CdI2-type nickel dioxide / HSE06+D3 / mean atomic volume: 10.1 Å^3/atom
orthorhombic BAl4NAs4 (space group #44) / r²SCAN / mean atomic volume: 18.6 Å^3/atom
Ti3Co2Ni (space group C2/c), -2.25% uniaxial strain along [001] / r²SCAN / mean atomic volume: 13.1 Å^3/atom
trigonal Zr3TiC2Sn2 (space group #156), +1.2% uniaxial strain along [11-20] / GGA-PBEsol / mean atomic volume: 16.9 Å^3/atom
TaPb2 (space group Fddd), +2% uniaxial strain along [010] / r²SCAN / mean atomic volume: 24.4 Å^3/atom
tetragonal V7Sn (space group #139) / r²SCAN / mean atomic volume: 14.2 Å^3/atom
tetragonal ZrPt8 (space group #139) / EAM (force field) / mean atomic volume: 16.0 Å^3/atom
monoclinic C6H6F8O6 (space group #15) / rVV10 / mean atomic volume: 10.2 Å^3/atom; vs experiment: volume 11.06 Å³/atom (293 K, diffraction)